Calculated properties

Formula & Symmetry & System & Method & Result & experimental value \\
\hline
Pb2ZrTiO6 & Pm & - & PBE & a-axis length 4.034 angstrom; b lattice parameter 7.987 angstrom; c-axis lattice parameter 4.451 angstrom & - \\
Cr₂In & I4/mmm & - & r²SCAN & a-axis length 3.013 angstrom; c-axis lattice parameter 9.473 angstrom; ρ 8.451 g/cm^3; average nearest-neighbor distance 2.523 angstrom; shortest interatomic distance 2.378 angstrom & - \\
Mo & Im-3m & - & PBEsol & a-axis length 3.129 angstrom & a = 3.147 Å (powder, 298 K, X-ray diffraction) \\
Hg₂Zn₃S₂Se₃ & Cm & - & PBEsol & a-axis length 6.991 angstrom; b lattice parameter 4.036 angstrom; c-axis lattice parameter 16.88 angstrom & - \\
Ti₃VSi₄ & Pmmm & - & PBEsol & a-axis length 3.501 angstrom; b lattice parameter 4.181 angstrom; c-axis lattice parameter 7.523 angstrom & - \\
ZnSnAsP & Cc & - & r²SCAN & a-axis length 8.141 angstrom; b lattice parameter 8.143 angstrom; c-axis lattice parameter 7.058 angstrom; ρ 5.038 g/cm^3; average nearest-neighbor distance 2.437 angstrom; conventional unit cell angle β 125.2 ° & - \\
Hf₃CN₂ & C2/m & Cl_C center, sublattice concentration 1/5 & r²SCAN & a-axis length 5.652 angstrom; b lattice parameter 9.743 angstrom; c-axis lattice parameter 3.266 angstrom; ⟨d⟩ from the doped site to its 6 NNs 2.531 angstrom; ΔV_atom/V_atom 2.724 % & - \\
TiTaCN & R3m & P substituting for N, 25% P & r²SCAN & a-axis length 3.154 angstrom; c-axis lattice parameter 15.56 angstrom; ⟨d⟩ from the doped site to its 6 NNs 2.393 angstrom; ΔV_atom/V_atom 6.948 % & - \\
SnC & P6₃mc & Fe_Sn center (site 2 of 2), sublattice concentration 1/16 & PBEsol & a-axis length 3.535 angstrom; c-axis lattice parameter 11.52 angstrom; ⟨d⟩ from the doped site to its 4 NNs 1.938 angstrom; ΔV_atom/V_atom -2.084 % & - \\
trigonal Te & P3221 & Bi substituting for Te, 1 in 27 & PBEsol & a-axis length 4.326 angstrom; ⟨d⟩ from the doped site to its 2 NNs 3.016 angstrom; ΔV_atom/V_atom 0.039 % & - \\
Sn₃Ge₅ & R3m & - & PBEsol & a-axis length 4.249 angstrom; c-axis lattice parameter 41.74 angstrom & - \\
matlockite-type BaFI & P4/nmm & - & PBEsol & a-axis length 4.613 angstrom; c-axis lattice parameter 7.897 angstrom; ρ 5.598 g/cm^3; average nearest-neighbor distance 2.969 angstrom; mean separation ⟨d⟩ between iodine and its 18 closest neighbors 3.949 angstrom & a = 4.66 Å (PbFCl type); BaFI (P4/nmm): density = 5.45 g/cm³ (Eu-doped) \\
sinoite (Si₂N₂O) & - & - & PBEsol & a-axis length 8.931 angstrom; b lattice parameter 5.521 angstrom; c-axis lattice parameter 4.868 angstrom; ρ 2.773 g/cm^3; average nearest-neighbor distance 1.671 angstrom; shortest interatomic distance 1.633 angstrom & a = 8.872, b = 5.492, c = 4.849 Å (diffraction, on the paper's own axes), density = 2.81 g/cm³ (orthorhombic, theoretical (full) density) \\
NbWO₄ & - & (100) slab, film thickness ca. 11 Å, Miller indices {110} referred to the underlying tetragonal lattice & PBE & a-axis length 2.797 angstrom; b lattice parameter 7.099 angstrom; average nearest-neighbor distance 1.974 angstrom; thickness t measured between outermost atomic centres 9.886 angstrom & - \\
CaF2-type PtGa₂ & - & - & PBEsol & a-axis length 5.918 angstrom; ρ 10.72 g/cm^3; average nearest-neighbor distance 2.563 angstrom; mean separation ⟨d⟩ between gallium and its 4 closest neighbors 2.563 angstrom & a = 5.92 Å (fluorite, 298 K) \\
In₄As₃Sb & Pmm2 & - & PBE & a-axis length 4.445 angstrom; b lattice parameter 8.898 angstrom; c-axis lattice parameter 6.284 angstrom; ρ 5.383 g/cm^3; average nearest-neighbor distance 2.698 angstrom; mean separation ⟨d⟩ between arsenic and its 4 closest neighbors 2.690 angstrom & - \\
ScGaAl₂O₆ & R3 & Sn_Ga center, sublattice concentration 1/4 & LDA & a-axis length 4.966 angstrom; c-axis lattice parameter 13.48 angstrom; ⟨d⟩ from the doped site to its 6 NNs 2.187 angstrom; ΔV_atom/V_atom 2.689 % & - \\
Co₄NiSi₁₀ & P1̄ & - & PBE & a-axis length 3.797 angstrom; b lattice parameter 6.572 angstrom; c-axis lattice parameter 8.484 angstrom & - \\
Ga₄Sb₃Bi & P4̄m2 & S_Sb center (site 2 of 2), sublattice concentration 1/12 & PBE & a-axis length 4.439 angstrom; c-axis lattice parameter 12.41 angstrom; ⟨d⟩ from the doped site to its 4 NNs 2.571 angstrom; ΔV_atom/V_atom -0.955 % & - \\
HfTiO4 & P2/c & - & PBE & a-axis length 5.502 angstrom; b lattice parameter 5.512 angstrom; c-axis lattice parameter 5.799 angstrom; ρ 6.215 g/cm^3; average nearest-neighbor distance 1.962 angstrom; conventional unit cell angle β 118.1 ° & HfTiO4 (Pbcn): density = 7.21 g/cm³ \\
PtCuAl₃ & P3m1 & Fe_Pt center, biaxial ε∥ = +2% on (0001), doping level 1/9 & PBE & a-axis length 4.325 angstrom; c-axis lattice parameter 5.013 angstrom; ⟨d⟩ from the doped site to its 11 NNs 2.598 angstrom; ΔV_atom/V_atom -0.455 % & - \\
TaSiC₂ & P3m1 & - & PBEsol & a-axis length 3.191 angstrom; c-axis lattice parameter 16.46 angstrom & - \\
L12 NbRu3 & Pm-3m & - & PBE & a-axis length 3.892 angstrom & - \\
β-InCl & - & - & PBE & a-axis length 4.441 angstrom; b lattice parameter 12.60 angstrom; c-axis lattice parameter 4.481 angstrom & - \\